First-principles data

Experimentally, Fe2O3 (R-3c) has a volume of 10.06 Å³/atom (diffraction). We ran rigid-ion Morse (force field) on Fe$_2$O$_3$ (R$\bar{3}$c, #167) and found that its cell volume per atom is 9.5 Å3/atom. In experiments on AlP (F-43m), the formation enthalpy is -166.5 kJ/mol (single crystal, 298 K). When wurtzite AlP is calculated with PBE+D3 (remark: doubtful: it includes the strain energy of another functional's geometry), the heat of formation is -0.70 eV atom⁻¹. When a two-dimensional crystal of In$_4$Ga$_2$Se$_3$S$_3$ is calculated with DFT-PBEsol (remark: doubtful), the conduction band minimum below the vacuum level is 4.28 eV. When a slab cut parallel to the (100) plane of RuCo$_2$ (approximately 9 Å in thickness, {10-12}-oriented in the parent hexagonal frame, iridium in place of the outermost cobalt) is calculated with DFT (r2SCAN) (remark: doubtful), the work function Φ is 4.94 eV. When ordered In$_{0.75}$Ga$_{0.25}$P(11$\bar{2}$0) surface (R3m, #160) (6.1 Å thin film) is calculated with DFT-PBEsol, the ionization energy is 5.27 eV. Measurements on Si (Fd-3m) find a shear modulus of 64.1 GPa, a Young's modulus of 160 GPa (diamond), a C11 of 165.6 GPa (300 K), a C12 of 63.9 GPa (diamond cubic, single crystal, 300 K, picosecond acoustics phonon imaging), a C44 of 79.57 GPa (single crystal, 298 K) and a Poisson's ratio of 0.28 (298 K). When Si is calculated with PET-MAD-S 1.6 (machine-learned potential), the shear modulus (VRH average) is 56.00 GPa, the E$_{Hill}$ is 138.2 GPa, the C11 is 141.3 GPa, the C12 is 59.34 GPa, the C44 is 69.02 GPa and the ν (Hill average) is 0.234. When B2 CoAl(110) surface (Pm$\bar{3}$m, #221) (6.0 Å thin film) is calculated with DFT-PBE, the DOS within ~0.2 eV of E$_F$ is 0.882 states/eV per atom. We ran DFT-PBE on Ru$_3$Co$_4$(100) surface (C2/m, #12) (8.2 Å thin film) (remark: doubtful: it includes the strain energy of another functional's geometry) and found that its γ$_{surf}$ is 2.69 J m⁻².